Calculated properties

At the HSE06 level, Li$_3$NbO$_4$ (lithium niobium oxide) (I$\bar{4}$2m) shows a calculated bandgap of 7.09 eV.
According to LDA, the Pd-Pt-Bi compound PdPt$_2$Bi$_2$ (R$\bar{3}$m) has an electronic density of states near the Fermi level (within about 0.2 eV) of 0.416 states/eV per atom.
According to PET-OMAD-S (machine-learned potential), BaCa4Cd (P4/mmm) (+1.5% biaxial strain in the (001) plane) has a strain energy E$_s$ of 1.178 meV/atom and a mean biaxial stress (tension positive) of 0.329 GPa.
At the r2SCAN level, AgHg2ScSe3S (Cm) shows an enthalpy of formation of -0.70 eV per atom.
At the PET-OMat-S (machine-learned potential) level, Pd$_5$AgS (palladium silver sulfide) (P4/mmm) shows a lowest zone-center optical phonon frequency (negative if imaginary) of 69.41 cm-1.
According to r2SCAN+SOC, the Au-Pd-Sn compound AuPdSn (P4/nmm) has an enthalpy of formation of -0.30 eV per atom.
According to HSE06, IrAsTe (Pmn2$_1$) (+2% biaxial strain in (100), no Poisson relaxation) has a calculated bandgap of 0.50 eV.
At the PBEsol level, the Ba-La-Mn compound BaLa$_2$Mn (R3m) shows a lowest zone-center optical phonon frequency (negative if imaginary) of 20.78 cm-1.
At the DD-r2SCANH level, NaCaInF$_6$ (sodium calcium indium fluoride) (P3) shows a calculated E$_g$ (direct) of 10.16 eV.
At the SevenNet-l3i5+D3(BJ) (machine-learned potential) level, gamma-GaSe (uniaxial strain ∥ [1$\bar{1}$00]: +1%) shows a strain energy E$_s$ of 0.514 meV/atom and a longitudinal stress in uniaxial tension (+) or compression (−) of 0.671 GPa.
According to r2SCAN, Ru3Zn2Si (Cmmm) (remark: without LO-TO splitting) has a highest-frequency Γ mode without LO–TO splitting of 382 cm-1.
At the TPSSh level, zinc-blende ZnS (F$\bar{4}$3m) (under +1.5% shear between [110] and [001]) shows a calculated bandgap of 3.03 eV. Experimentally, unstrained ZnS (sphalerite, F-43m) has a band gap of 3.6 eV (at Γ).
At the PBEsol level, Ca4Cu4SbAs3 (I4mm) shows an electronic density of states near the Fermi level (within about 0.4 eV) of 0.137 states/eV per atom, a Hill-averaged shear modulus G$_H$ of 39.74 GPa, an E$_{Hill}$ of 99.26 GPa, a maximum zone-centre vibrational frequency of the computational cell of 228.9 cm-1, a mixing energy relative to CaCuAs and CaCuSb in the P4/nmm structure of 10.67 meV/atom and a Hill-averaged Poisson ratio of 0.249.
At the PBEsol level, the Mg-Zr-Ti compound MgZr$_2$Ti (P4/mmm) shows an electronic density of states near the Fermi level (within about 0.2 eV) of 0.933 states/eV per atom, a Hill-averaged shear modulus G$_H$ of 36.90 GPa, an E$_{Hill}$ of 95.62 GPa, an elastic constant C$_{11}$ of 153.2 GPa, an elastic constant C$_{12}$ of 33.99 GPa and an elastic constant C$_{13}$ of 59.95 GPa.
At the MACE-MPA-0 (machine-learned potential) level, Al$_2$SiO$_5$ (Cmcm) shows an enthalpy of formation of -3.00 eV per atom. When Al2SiO5 (sillimanite, Pnma) is measured, the formation enthalpy is -2587.8 kJ/mol, or -3.3525 eV/atom (298 K, adjusted within uncertainties for consistency among polymorphs, calorimetry and phase equilibria).
At the PBEsol+DMFT level, the Ta-Ir-Co-Al compound TaIrCoAl (R3m) shows a largest local d moment surviving at long times in the paramagnet of 1.602 μ_B and a largest instantaneous d-shell moment m$_{inst}$ of 1.887 μ_B.
According to vdW-DF-cx, Ag$_2$ZnMgCs$_2$Se$_4$ (C222) has a calculated bandgap of 1.96 eV.
At the rVV10 level, PoTeSe$_4$ (P2/m) shows an average volume per atom of 29.4 Å³/atom.
According to r2SCAN, PbCsCO$_3$F (P$\bar{6}$m2) ((0001) biaxial strain, ε = +1.5%) has a lowest zone-center optical phonon frequency (negative if imaginary) of -70.73 cm-1.
According to LDA, YHBr$_2$ (P6$_3$/mmc) ((0001) biaxial strain, ε = -2.4%) has an average volume per atom of 20.0 Å³/atom.
According to HSE06, the La-Y-Pd compound LaYPd$_2$ (Amm2) has a calculated bandgap of 0.00 eV.
At the LDA level, SO2 (Aea2) shows an average volume per atom of 15.1 Å³/atom. Experiment gives it a volume of 18.45 Å³/atom (143 K, diffraction).
According to PBEsol, Mg$_6$AlGe (magnesium aluminum germanide) (P4/mmm) has an enthalpy of formation of -0.05 eV per atom.
At the r2SCAN level, MgPb$_2$SSe$_2$ (Imm2) shows an enthalpy of formation of -0.91 eV per atom.